First-principles data

cesium silver bismuth bromide (Cs2AgBiBr6) (I4/mmm) | DFT (PBEsol) | lattice parameter along the a axis: 7.922 Å | lattice constant c: 11.18 Å | density: 5.028 g/cc | mean nearest-neighbour (NN) spacing: 3.004 Å
ordered Cd0.5Zn0.5S0.2Te0.8 (Cm), -1% biaxial strain in the (100) plane | DFT (PBEsol) (remark: doubtful: the gap is so narrow that the bands may be inverted) | electron effective mass: 0.07 mₑ
ordered Cd0.5Zn0.5S0.5Se0.5 (Cm) | DFT-LDA | mh* (harmonic average over directions): 0.258 mₑ
CaCdAsBr (P-6m2) | DFT (PBE) | formation energy: -1.0 eV per atom
BaSrZr2O6 (Pmm2) | SevenNet-0 (machine-learned potential) | wavenumber of the lowest-lying optical phonon at the Brillouin zone centre (negative if imaginary): 46.82 cm^-1
klockmannite copper(II) selenide | DFT (PBE) | formation energy: -0.1 eV per atom [experiment: formation enthalpy -39.5 kJ/mol (298 K)]
GaB3N2P2 (Imm2), -0.8% biaxial strain in the (010) plane | GFN1-xTB (tight binding) | volume: 14 Å³/atom
wurtzite Si0.5Ge0.5, +2.4% biaxial strain in the (10-10) plane, other dimensions held | GFN1-xTB (tight binding) (remark: without LO-TO splitting) | top zone-centre optical mode: 310 cm^-1 [experiment: Si0.5Ge0.5 (diamond-type random alloy, Fd-3m): highest zone-centre phonon 490 cm⁻¹ (film, 300 K, Raman scattering)]
AlN (Fm-3m), +2% uniaxial strain along [111], other dimensions held | DFT (PBEsol) (remark: without LO-TO splitting) | top zone-centre optical mode: 442 cm^-1 [experiment: AlN (F-43m): highest zone-centre phonon 646 cm⁻¹ (film, infrared spectroscopic ellipsometry)]
half-Heusler TiCoSb (F-43m), +2.4% biaxial strain in the (111) plane, other dimensions held | DFT (PBE) | E(ε) − E(0): 18.02 meV/atom | average in-plane stress (tensile positive): 6.941 GPa
CdMnO2 (R-3m) | SevenNet-l3i5 (machine-learned potential) | bulk modulus B0: 119 GPa
LiIn3 (Pm-3m) | PET-MAD-S 1.6 (machine-learned potential) (remark: without LO-TO splitting) | top zone-centre optical mode: 241 cm^-1
titanium orthosilicate (TiSiO4) (F-43m), on the lattice of GeSiO4 | MACE-MPA-0 (machine-learned potential) | bulk modulus B0: 149 GPa
Zr2HfGeO8 (Cm), on the lattice of Zr2TiGeO8 | DFT (PBEsol) | electron effective mass: 0.96 mₑ
wurtzite gallium nitride (P63mc) | DFT (PBEsol) | wavenumber of the lowest-lying optical phonon at the Brillouin zone centre (negative if imaginary): 137.9 cm^-1 | one-third of the trace of the high-frequency dielectric tensor: 5.835 | isotropically averaged refractive index n(λ → ∞): 2.416 [experiment: electronic permittivity 5.4 (wurtzite), refractive index 2.4 (hexagonal)]
RuPtNi2Ge4 (Pm), +1.2% biaxial strain in the (001) plane | MACE-MPA-0 (machine-learned potential) | volume: 15 Å³/atom
Nb2Ge3C5 (R3m) | DFT (PBEsol) | electronic DOS in a window of about ±0.2 eV centered on the Fermi energy: 0.357 states/eV per atom
cesium strontium chloride (CsSrCl3) (Cm) | DFT-LDA | calculated band gap: 4.7 eV
InGaAl2Sb4 (P-42m) | DFT (PBE) | wavenumber of the lowest-lying optical phonon at the Brillouin zone centre (negative if imaginary): 44.87 cm^-1
HfSSe (P3m1), -2.4% biaxial strain in the (0001) plane | PBE+D3(BJ) | wavenumber of the lowest-lying optical phonon at the Brillouin zone centre (negative if imaginary): 109.0 cm^-1
ordered Ba0.5Sr0.5TiO3 (P4/mmm) | r2SCAN meta-GGA | density: 5.588 g/cc | mean nearest-neighbour (NN) spacing: 2.130 Å | lattice parameter along the a axis: 3.956 Å | lattice constant c: 7.909 Å | average distance from the Ti site to its 6 nearest neighbors: 1.978 Å
CuFeCoAu (Pmm2), +0.8% biaxial strain in the (001) plane | DFT (PBE) | volume: 13 Å³/atom
brannerite-type cadmium metavanadate, +2% biaxial strain in the (010) plane | DFT (PBEsol) | longest V–neighbour distance in the first coordination sphere: 1.845 Å | relative change in the (010) interplanar spacing: -1.224 %
La3Si2 (P4/mbm) | SCAN | electronic DOS in a window of about ±0.2 eV centered on the Fermi energy: 1.004 states/eV per atom